Within HSE, BaSeCl [Immm] is found to have a cell volume per atom of 34.2 Å3/atom.

Within GGA-PBEsol, layered hexagonal MoMgN2 (+1% strain along [11-20], no Poisson relaxation) is found to have a theoretical lowest direct bandgap of 1.566 eV.

Within revTPSS, HfSr3GeO7 [I4mm] is found to have an electron effective mass m* of 0.48 m_0.

TaMoAuAl5 [Pmm2] (+0.5% biaxial strain in the (100) plane) was studied in GGA-PBEsol, where its D(E) averaged from about 0.2 eV below to about 0.2 eV above EF equals 0.302 states/eV per atom, its strain energy Es equals 0.524 meV/atom and its average in-plane stress (tensile positive) equals 1.089 GPa.

Within vdW-DF-C09, Hf2SnS4Te2 [P3m1] is found to have a D(E) averaged from about 0.2 eV below to about 0.2 eV above EF of 0.229 states/eV per atom.

AlNiMoTa [F-43m] (+0.75% axial strain in the [001] direction) was studied in EAM (force field), where its strain energy Es equals 0.097 meV/atom and its axial stress under uniaxial loading (tensile positive) equals 0.264 GPa.

SrCu4Sn2 [I4/mcm] was studied in AM05, where its D(E) averaged from about 0.4 eV below to about 0.4 eV above EF equals 0.288 states/eV per atom.

Within HISS, Ag5Co6Nb [Cmmm] is found to have a net magnetic moment μ of 0.85 μB per atom.

In experiments on Ti3Cu (P4/mmm), the volume is 15.53 Å³/atom (diffraction). Within r2SCAN+rVV10, Ti3Cu [Pm-3m] is found to have a cell volume per atom of 15.4 Å3/atom.

In5PdY3 [P-62m] was studied in HSE, where its heat of formation equals -0.75 eV/atom.

V2ZrHfS4Se4 [C2/m] was studied in rev-vdW-DF2, where its cell volume per atom equals 21.0 Å3/atom.

Mn3Pb [Pm-3m] was studied in PBEsol+DMFT (remark: not the ground state), where its largest screened d-shell local moment in the paramagnetic phase equals 3.703 Bohr magnetons and its maximum equal-time d-shell moment equals 3.812 Bohr magnetons.

Pb2ZnTi5 [I4/mmm] (keeping the Ti5ZnGa2 lattice) was studied in r²SCAN, where its D(E) averaged from about 0.2 eV below to about 0.2 eV above EF equals 0.900 states/eV per atom.

Within r2SCAN+rVV10, HRhS2 [Pmn21] (biaxially strained by -1.6% in the (010) plane) is found to have a theoretical E_gap of 0.55 eV.

RhCo [P4/nmm] was studied in GGA-PBEsol, where its bulk elastic modulus equals 251 GPa.

AlAu5 [P4/mmm] (biaxially strained by +1.6% in the (001) plane) was studied in r²SCAN, where its D(E) averaged from about 0.2 eV below to about 0.2 eV above EF equals 0.288 states/eV per atom and its average in-plane stress (tensile positive) equals 1.960 GPa.

Sr2Ba2Se3Te [I4/mmm] was studied in B1WC, where its theoretical E_gap equals 2.70 eV.

Al6Cr6Mn [Immm] was studied in GGA-PBEsol (remark: doubtful), where its spin polarisation in the vicinity of the Fermi level equals 7.98 %.

Within SevenNet-l3i5 (machine-learned potential), TiWSr2O6 [C2/m] (-2.4% axial strain in the [100] direction) is found to have a strain energy Es of 3.090 meV/atom and an axial stress under uniaxial loading (tensile positive) of -2.999 GPa.

Within PBEsol+DMFT, InRuO4 [P21/c] (biaxially strained by +3% in the (001) plane) is found to have a largest screened d-shell local moment in the paramagnetic phase of 2.314 Bohr magnetons and a maximum equal-time d-shell moment of 2.649 Bohr magnetons.

Within r2SCANh, AgBaAsS4 [I-4] is found to have a theoretical E_gap of 2.88 eV.

When C10H4Cl4N2O2 (C2/c) at ambient pressure is measured, the volume is 13.57 Å³/atom (173 K, diffraction). C10H4Cl4N2O2 [C2/c] (at 3 GPa) was studied in DFT-LDA, where its cell volume per atom equals 10.8 Å3/atom.

Within GGA-PBEsol, PbSe2 [Fm-3m] is found to have a D(E) averaged from about 0.2 eV below to about 0.2 eV above EF of 1.278 states/eV per atom and an average Fermi velocity of 3.982 10⁵ m/s.

Ga2Pu [P6/mmm] (biaxially strained by +2.25% in the (11-20) plane, cell otherwise fixed) was studied in mTASK, where its D(E) averaged from about 0.2 eV below to about 0.2 eV above EF equals 0.945 states/eV per atom, its average Fermi velocity equals 2.335 10⁵ m/s, its spin polarisation in the vicinity of the Fermi level equals 64.29 % and its max. atomic spin moment ms equals 5.657 Bohr magnetons.

Ni9CoSn2 [P4/mmm] was studied in GGA-PBEsol, where its cell volume per atom equals 11.8 Å3/atom.

Ir3Co4 [Immm] (at 9 GPa) was studied in SevenNet-0 (machine-learned potential), where its cell volume per atom equals 12.1 Å3/atom.

CuAu2SbS4 [I-42m] was studied in PET-MAD-S 1.6 (machine-learned potential), where its heat of formation equals -0.06 eV/atom.

Within MS-B86bl, CuAl2AsSe2 [I-4m2] is found to have a direction-averaged hole mass mh (harmonic mean) of 0.423 m_0.

In4Si3GeO14 [R-3m] was studied in GGA-PBEsol, where its optical absorption threshold at 10 per micron equals 3.921 eV, its reflectance (589 nm) equals 13.59 %, its 589 nm refractive index equals 2.168, its optical extinction coefficient at a wavelength of 589 nm equals 0.000, its 193 nm refractive index equals 2.162 and its optical extinction coefficient at a wavelength of 193 nm equals 0.683.

Pd8Pt4Zr3Hf [I4/mmm] was studied in GAM, where its D(E) averaged from about 0.4 eV below to about 0.4 eV above EF equals 0.700 states/eV per atom.

AlPtSr2 [R3m] was studied in HSE, where its D(E) averaged from about 0.2 eV below to about 0.2 eV above EF equals 0.717 states/eV per atom and its average Fermi velocity equals 4.547 10⁵ m/s.

Sc2C2N4O [C2/c] was studied in mTASK, where its theoretical lowest direct bandgap equals 4.062 eV.